SnGe2SiO8 in #5, Sb-on-Ge substitution, sublattice concentration 1/4 by PBEsol → length of lattice vector a 6.888 Å, lattice parameter b 7.109 Å, unit-cell edge length c 7.801 Å, mean distance between the dopant and its 4 nearest neighbours 1.985 Å, atomic volume change ΔΩ/Ω0 4.159 %
PbYPS in #123 by PET-OMAD-S (machine-learned potential) → formation energy -1.07 eV/atom
MoWTe4 in #8 by rev-vdW-DF2 → hole effective mass mh* harmonically averaged over directions 1.518 m_e
PtS2, Al-on-Pt substitution in a sheet, Al doping level: 14.3% by PBEsol → separation of the outermost nuclei along the surface normal 2.522 Å, mean distance between the dopant and its 6 nearest neighbours 2.411 Å, per-atom area change ΔA/A0 -0.996 %
tetragonal MoO2 (100), 11.5 Å thin film by PBEsol → surface formation energy 1.37 J/m^2
AuCuSn8 in C222, (010) surface, 5.9 Å film by PBE → workfunction 3.70 eV
Mg2SSe in #115 by BLYP → computed widest gap in the density of states around EF 2.991 eV, computed HOMO-LUMO gap 2.991 eV
Nb2Si3C5 in #8, neutral Si monovacancy (site 1 of 2), cell size N_atoms = 30 by r2SCAN → electronic DOS in a window of about ±0.4 eV centered on the Fermi energy 0.286 states/eV per atom
AlTa3C2 in #194 by PBEsol → length of lattice vector a 3.077 Å, unit-cell edge length c 19.13 Å [measured: a = 3.1, c = 19.2 Å (293 K, diffraction)]
Ta2Si3C5 in R3m, neutral C vacancy (site 2 of 5), 40-atom cell, from the pure elements by PET-OMat-S (machine-learned potential) → formation energy E_f 0.73 eV
GaCuSTe (11-20) in #160, 6.0 Å thin film by PBEsol → surface formation energy 0.35 J/m^2
Mg3P2 (11-20) in #164, 8.3 Å thin film by PBEsol → avg. NN distance rNN 2.545 Å, slab thickness between the outermost nuclei 6.384 Å, minimum nearest-neighbour distance 2.503 Å
IrZr2 (101) in #140, 4.3 Å thin film by r2SCAN → surface formation energy 1.80 J/m^2
WSSe in P-3m1, sheet, 1 layer by r²SCAN+rVV10 → computed direct band gap 1.938 eV [measured: WSSe (alloy, P63/mmc): optical gap = 1.77 eV (1 layer, micro-photoluminescence peak)]
c-Si (111), 12.6 Å thick hydrogen-passivated film by PBEsol → computed E_gap 1.05 eV [measured: bulk Si (Fd-3m): band gap = 1.17 eV (0 K)]
wurtzite ZnS (10-10), 16.2 Å thin film by PBE → electron affinity χ 3.43 eV [measured: ZnS (zincblende, F-43m): electron affinity = 3.9 eV]
WSeTe in #6, neutral W monovacancy (next to 5 Se and 1 Te), relative to the pure elements, supercell of 24 atoms by optB88-vdW (remark: doubtful: it includes the strain energy of another functional's geometry) → formation energy E_f 3.31 eV
Al4CuPt in #97 by PBE (remark: doubtful: it includes the strain energy of another functional's geometry) → formation energy -0.45 eV/atom
AuMg3 (0001) in #194, 17.0 Å thin film by revPBE+D3(BJ) (remark: doubtful: it includes the strain energy of another functional's geometry) → surface formation energy 1.43 J/m^2
Pd2CaAs2 in #139 by r2SCAN → volume 19.0 Å³ per atom
Ta2AsP in Imm2, (010) surface, 6.8 Å film by PET-MAD-S 1.6 (machine-learned potential) → surface formation energy 2.62 J/m^2
Al2CoRu (110) in #123, 10.3 Å thin film by PBEsol → avg. NN distance rNN 2.468 Å, slab thickness between the outermost nuclei 8.304 Å, minimum nearest-neighbour distance 2.388 Å
AlBN2 (11-20) in #156, 8.6 Å thin film by r2SCAN → ionization energy 5.28 eV
AlGaPSb in #160, Ge-on-P substitution, sublattice concentration 1/7 by PBE → electronic DOS in a window of about ±0.4 eV centered on the Fermi energy 0.129 states/eV per atom
GaAl3O6 in #146, Cd-on-Ga substitution, sublattice concentration 1/4 by PBE (remark: doubtful: it includes the strain energy of another functional's geometry) → energy of substitution 4.46 eV
Janus SnSSe, two-dimensional structure, number of layers: 3 by HSE06@PBE (remark: doubtful) → electron affinity χ 4.85 eV
TaNb2C3 in Immm, (010) surface, 6.7 Å film by r2SCAN → workfunction 3.47 eV
ZrN in P63/mmc by r²SCAN+rVV10 → electronic DOS in a window of about ±0.4 eV centered on the Fermi energy 0.322 states/eV per atom
NiCoSi4 in #166 by PBEsol → electronic DOS in a window of about ±0.4 eV centered on the Fermi energy 0.192 states/eV per atom
GeSb2Se2Te2, neutral Ge-on-Sb antisite defect (next to 6 Te) in a sheet, relative to the pure elements, supercell of 28 atoms by RPBE (remark: doubtful: it includes the strain energy of another functional's geometry) → formation energy E_f -0.08 eV
TaNbCo6 in P4/mmm, Ti substituting for Ta, 1 in 4 by PBE → electronic DOS in a window of about ±0.4 eV centered on the Fermi energy 1.129 states/eV per atom
ZrMoP2 in P-6m2, (11-20) surface, 4.9 Å film by PBE (remark: doubtful: it includes the strain energy of another functional's geometry) → surface formation energy 1.94 J/m^2